Calculated properties

beta-RuP4 (space group P-1)
functional: RPBE
lattice constant a: 4.770 Å
lattice constant b: 7.241 Å
lattice constant c: 7.618 Å
cell angle α: 111.19 degrees
cell angle β: 90.37 degrees
cell angle γ: 100.43 degrees
lab value: a = 4.713 Å (diffraction, on the paper's own axes)

α-magnesium hydride
functional: GGA-PBE
lattice constant a: 4.517 Å
lattice constant c: 3.013 Å
lab value: a = 4.52, c = 3.025 Å (β, rutile type)

GaGd4SbS9 (space group Aea2, No. 41)
functional: r²SCAN
lattice constant a: 13.603 Å
lattice constant b: 13.979 Å
lattice constant c: 14.227 Å
lab value: a = 13.573, b = 13.896, c = 14.098 Å (293 K, diffraction, on the paper's own axes)

GaDy4SbS9 (space group Aea2, No. 41)
functional: HSE
lattice constant a: 13.464 Å
lattice constant b: 13.819 Å
lattice constant c: 14.104 Å
lab value: a = 13.476, b = 13.81, c = 14.011 Å (293 K, diffraction, on the paper's own axes)

kesterite CZTS
functional: LAK
lattice constant a: 5.510 Å
lattice constant c: 10.991 Å
lab value: a = 5.434 Å (tetragonal)

Pt2Gd (space group Fd-3m, No. 227)
functional: r²SCAN
lattice constant a: 7.675 Å
lab value: a = 7.577 Å (C15 Cu2Mg type)

titanium tetrachloride (TiCl4) (space group P2_1/c, No. 14)
functional: BEEF-vdW
lattice constant a: 10.175 Å
lattice constant b: 6.759 Å
lattice constant c: 10.184 Å
cell angle β: 102.04 degrees

orthorhombic silver chromate
functional: rVV10
lattice constant a: 10.085 Å
lattice constant b: 6.988 Å
lattice constant c: 5.603 Å
lab value: a = 10.065, b = 7.013, c = 5.538 Å (powder X-ray diffraction, on the paper's own axes)